[DFT (r2SCAN)] HfZrCN (11-20) surface (R3m), 4.9 Å thin film: vacuum work function = 3.23 eV
[DFT-PBE] Ba-Al compound Ba5Al9 (R-3m): density = 3.930 g cm⁻³, average nearest-neighbour interatomic distance = 3.049 Å, cell length a = 6.071 Å, unit-cell parameter c = 36.92 Å, mean Ba–neighbor distance (14 nearest neighbors) = 3.669 Å
[DFT-PBE] Ta-W-Mo compound Ta2WMo2 (Cm), (010) surface, 9.1 Å thin film: density of states within about 0.2 eV of the Fermi energy = 0.870 states/eV per atom
[DFT-PBE] palladium silicide (Pd2Si) (P-62m), (10-10) surface, 5.6 Å thin film (remark: doubtful: it includes the strain energy of another functional's geometry): E_surf = 1.47 J/m2
[PBE0@PBE] GeSiN2O (P2_1): computed bandgap = 5.89 eV
[DFT-PBE] WSSe, bromine-on-sulfur substitution in a sheet, 1 out of 12 (remark: doubtful): vacuum work function = 3.48 eV
[DFT (r2SCAN)] Ta2Mo3 (Fmmm), (010) surface, 6.9 Å film: vacuum work function = 4.81 eV
[r²SCAN+rVV10] zinc copper tin oxide (ZnCuSn6O8) (I4mm): density of states within about 0.4 eV of the Fermi energy = 0.073 states/eV per atom, spin polarisation in the vicinity of the Fermi level = -32.82 %, maximum site-projected spin moment = 0.578 Bohr magnetons
[DFT (LDA)] InGaNSb (11-20) surface (R3m), 7.8 Å thin film: CBM depth below vacuum = 4.46 eV
[MACE-MPA-0 (machine-learned potential)] GeSiO4 (I-4), neutral Si vacancy, 30-atom cell, from the pure elements: defect formation energy = 12.49 eV
[DFT-PBEsol] ScGaMgO4 (R3m), (11-20) surface, 8.3 Å film: VBM depth below vacuum = 5.69 eV
[DFT-PBEsol] delafossite YCuO2 (R-3m): cell length a = 3.512 Å, unit-cell parameter c = 16.93 Å, density = 5.081 g cm⁻³, average nearest-neighbour interatomic distance = 1.922 Å, shortest interatomic distance = 1.806 Å; vs measured: a = 3.533, c = 17.136 Å (delafossite)
[MACE-MPA-0 (machine-learned potential)] α′-Ag3In (Pm-3m), neutral silver vacancy, In-rich limit, 32-atom supercell: defect formation energy = 0.46 eV
[DFT-PBEsol] BaTiNi2Sb2 (R3m): cell length a = 4.258 Å, unit-cell parameter c = 25.14 Å, density = 6.892 g cm⁻³, average nearest-neighbour interatomic distance = 2.553 Å, shortest interatomic distance = 2.264 Å
[PBE+D3] 2H-SnS2 (P-3m1), two-dimensional crystal, 5 layers thick: CBM depth below vacuum = 5.41 eV; vs measured: SnS2 (P-3m1): electron affinity = 4.24 eV
[PET-OMat-S (machine-learned potential)] Ca-Mn-Pb compound CaMn2Pb2 (I4/mmm), (100) surface, 6.8 Å thin film (remark: not the ground state): E_surf = 0.68 J/m2
[DFT (r2SCAN)] aluminum niobium oxide (AlNbO4) (Pnc2), (010) surface, 4.6 Å thin film: CBM depth below vacuum = 4.76 eV
[DFT-PBE] InAlAsSb (Pmm2), cadmium-on-aluminum substitution, Cd doping level: 12.5%: cell length a = 4.364 Å, b = 4.407 Å, unit-cell parameter c = 6.233 Å, average distance from the impurity site to the 4 nearest atoms = 2.745 Å, volumetric strain based on volume per atom = 1.053 %
[PET-OMat-S (machine-learned potential)] SiC (Ama2): cell volume per atom = 11.3 Å^3/atom; vs measured: SiC (R3m): volume = 10.36 Å³/atom (diffraction)
[DFT-PBEsol] ordered Al0.5Ga1.5O3 (Pm): static k value = 23.8
[MACE-MPA-0 (machine-learned potential)] niobium tungsten selenide (NbWSe4) (Pmmn), neutral tungsten-on-niobium antisite, pure-element reservoirs, 24-atom supercell (remark: doubtful: it includes the strain energy of another functional's geometry): defect formation energy = 0.99 eV
[PET-OMAD-S (machine-learned potential)] ZrTi3N4 (C2/m), (010) surface, 6.1 Å film: E_surf = 2.96 J/m2
[DFT-PBE] PdAuSn8 (C222), (100) surface, 9.9 Å film: average nearest-neighbour interatomic distance = 2.771 Å, height difference between the highest and lowest nuclei in the film = 9.005 Å, shortest interatomic distance = 2.712 Å
[PET-OMat-S (machine-learned potential)] FeB-type YNi (Pnma), (001) surface, 10.8 Å film: E_surf = 1.16 J/m2